{"compound": "CsNaPdSe2", "space_group": "Imm2", "method": "DFT-HSE06", "volume per atom [Å3/atom]": 29.6}
{"compound": "trigonal Eu2O2Se", "space_group": "P-3m1", "system": "+1.5% uniaxial strain along [11-20]", "method": "DFT-HSE06", "maximum local spin moment [μB]": 5.914}
{"compound": "hcp Ru", "space_group": "P63/mmc", "system": "+1.6% biaxial strain in the (0001) plane, other dimensions held", "method": "DFT (LDA)", "density of states within about 0.2 eV of the Fermi energy [states/eV per atom]": 0.784, "average vF [10⁵ m/s]": 6.932, "strain energy per atom [meV atom⁻¹]": 16.98, "average in-plane stress (tensile positive) [GPa]": 12.49}
{"compound": "tetragonal Sr2CuGaO3S", "space_group": "P4/nmm", "system": "+3.6% shear strain between [001] and [110]", "method": "r2SCANh", "theoretical bandgap energy [eV]": 1.90, "experiment": "unstrained Sr2CuGaO3S (P4/nmm): band gap 2.43 eV (powder, diffuse reflectance)"}